lonsdaleite (C), ε_biax = +1% in the (0001) plane by LCBOP (force field) -> cell volume per atom 6 Å³/atom; vs experimental value: unstrained C (P63/mmc): volume 5.56 Å³/atom (diffraction)
cubic Rb2PbCl6 (Fm-3m) by DFT (r2SCAN) -> cell volume per atom 30 Å³/atom; vs experimental value: volume 29.43 Å³/atom (diffraction)
cubic KF (Fm-3m), uniaxial [111] strain of +1.5% by PBE+D3(BJ) -> cell volume per atom 19 Å³/atom; vs experimental value: unstrained KF (Fm-3m): volume 19.11 Å³/atom (diffraction)
tetragonal SiSe2 (I-42d) by DFT (LDA) -> cell volume per atom 24 Å³/atom; vs experimental value: SiSe2 (Ibam): volume 28.25 Å³/atom (diffraction)
cubic Pb3ZnTaP4 (P-43m), at 8 GPa by DFT (r2SCAN) -> cell volume per atom 25 Å³/atom
hexagonal AlN (P-6m2), at 3 GPa by DFT (r2SCAN) -> cell volume per atom 9 Å³/atom; vs experimental value: AlN (P63mc) at ambient pressure: volume 10.43 Å³/atom (diffraction)
BaZr3O6 (R32), at 10 GPa by PET-MAD-S 1.6+D3(BJ) (machine-learned potential) -> cell volume per atom 13 Å³/atom
trigonal GeAl2 (P-3m1) by PET-MAD-S 1.6 (machine-learned potential) -> cell volume per atom 17 Å³/atom
orthorhombic WMoO6 (Imma), at 4.5 GPa by rev-vdW-DF2 -> cell volume per atom 14 Å³/atom
monoclinic Co3Ni2Si10 (C2/m), uniaxial [001] strain of -2% by PET-OMat-S (machine-learned potential) -> cell volume per atom 13 Å³/atom
orthorhombic GeSiO4 (Cmmm), uniaxial [001] strain of -2.4% by PET-OMAD-S+D3(BJ) (machine-learned potential) -> cell volume per atom 8 Å³/atom
trigonal Al2PAs (P3m1) by DFT-PBEsol -> cell volume per atom 22 Å³/atom
Au5Ag6In3 (P3m1), -0.75% biaxial strain in the (0001) plane by DFT-PBEsol -> cell volume per atom 18 Å³/atom
orthorhombic Mo3C (Cmcm), at 6 GPa by DFT-PBE -> cell volume per atom 13 Å³/atom
1T-HfS2 by PBE+D3(BJ) -> cell volume per atom 22 Å³/atom
hexagonal CoP (P-6m2) by PET-OMat-S (machine-learned potential) -> cell volume per atom 12 Å³/atom; vs experimental value: CoP (Pnma): volume 11.66 Å³/atom (diffraction)
C54 TiGe2, uniaxial [010] strain of +0.75% by MACE-MPA-0 (machine-learned potential) -> cell volume per atom 16 Å³/atom; vs experimental value: unstrained TiGe2 (Fddd): volume 15.97 Å³/atom (diffraction)
Sn2Si2CGe3 (R3m), at 1 GPa by DFT-PBEsol -> cell volume per atom 21 Å³/atom
Hf2Pd (I4/mmm) by r²SCAN+rVV10 -> cell volume per atom 19 Å³/atom; vs experimental value: volume 19.48 Å³/atom (diffraction)
orthorhombic Cu3NbSe2S2 (Cmm2), ε_biax = +0.5% in the (001) plane by DFT (r2SCAN) -> cell volume per atom 22 Å³/atom
rhombohedral Hg5SSe4 (R3m), uniaxial [0001] strain of +2% by PET-MAD-S 1.6 (machine-learned potential) -> cell volume per atom 29 Å³/atom
hexagonal NbS2 (P63/mmc) by r²SCAN+rVV10 -> cell volume per atom 19 Å³/atom
V4C3N (Pm-3m) by DFT-PBEsol -> cell volume per atom 9 Å³/atom
SnSiO4 (Pmn21), +1.5% biaxial strain in the (100) plane by DFT (LDA) -> cell volume per atom 10 Å³/atom